DFT results

Q: What does SevenNet-l3i5 (machine-learned potential) give for Sn$_{4}$Si$_{3}$C (P3m1)?
A: The heat of formation is 0.46 eV per atom.

Q: What does HSE06@PBE give for hexagonal BN?
A: The calculated min. direct gap is 4.835 eV.
In experiments on BN (hexagonal (layered), P63/mmc), the smallest direct gap is 6.42 eV (film, 300 K, photocurrent excitation spectroscopy).

Task: estimate the PBE result for FeNi$_{2}$Pt (Pmmm).
Answer: net spin moment 1.09 μ_B/atom

Task: estimate the MS2 result for L11 PtPd (-1% biaxial strain in the (0001) plane).
Answer: density of states N(E) averaged over approximately E$_{F}$ ± 0.2 eV 1.665 states/eV per atom, average Fermi velocity 3.682 10⁵ m/s, energy relative to the unstrained structure 3.661 meV atom⁻¹ and average of the two in-plane principal stresses (tension taken as positive) -3.796 GPa

Task: estimate the PBEsol result for Ba2CaWO6 (Fm-3m).
Answer: calculated E$_{gap}$ 2.77 eV
In experiments on Ba2CaWO6 (I4/m), the optical gap is 3.6 eV (at room temperature, from the onset of optical absorption).

Q: What does HSE06@PBE give for Ga$_{2}$Te$_{3}$ (Cc)?
A: The calculated E$_{gap}$ is 1.20 eV.
In experiments on Ga2Te3 (F-43m), the band gap is 1.1 eV (298 K).

Task: estimate the LDA result for MnFe$_{2}$ (C2/m) (+1.5% biaxial strain in the (001) plane).
Answer: density of states N(E) averaged over approximately E$_{F}$ ± 0.4 eV 1.349 states/eV per atom and highest spin moment of any atom 1.128 μ_B

Q: What does PBEsol give for perovskite BaSnO$_{3}$ (+1% uniaxial strain along [001], other dimensions held)?
A: The energy relative to the unstrained structure is 1.018 meV atom⁻¹ and the tension-positive uniaxial stress is 2.692 GPa.